DFT results

TaSbO4 [P-1] / HSE06 / calculated VBM–CBM gap 3.8 eV [experimental value: TaSbO4 (Pna21): band gap 3.7 eV (powder, diffuse reflectance)]
K2Ca2WO6 [C2/m] / HSE06 / calculated VBM–CBM gap 4.9 eV
BaMgZnV2O8 [Iba2] / HSE06 / calculated VBM–CBM gap 4.8 eV
CsMgPS4 [P2_1/m] / HSE06 / calculated VBM–CBM gap 3.5 eV
Cs3Cd2Br3Cl4 [Immm] / HSE06 / calculated VBM–CBM gap 3.1 eV
La4PS3 [Pm-3m] / r²SCAN+rVV10 / calculated VBM–CBM gap 0.0 eV
Cs2NbCl6 [I4/mmm] / HSE06 / calculated VBM–CBM gap 1.6 eV
lithium superoxide [Immm] / HSE06 / calculated VBM–CBM gap 0.2 eV